First-principles data

* Mo5W5Nb2 (C2/m, monoclinic): PBEsol bulk modulus B 282 GPa
* MoTe2 (P21/m), sheet, 1 layer: rev-vdW-DF2 work function φ 4.68 eV [measured: MoTe2 (1T' (monoclinic), P21/m): work function 4.5 eV (film, UPS)]